Calculated properties

Within PET-MAD-S 1.6 (machine-learned potential), orthorhombic NaKMg2BiSb (space group Aem2, #39) is found to have a wavenumber of the lowest-lying optical phonon at the Brillouin zone centre (negative if imaginary) of 47.02 cm^-1.

TiO (space group Fm-3m) was studied in r2SCAN meta-GGA, where its atomic volume equals 9.7 Å^3/atom. When TiO (Fm-3m) is measured, the volume is 9.89 Å³/atom (diffraction).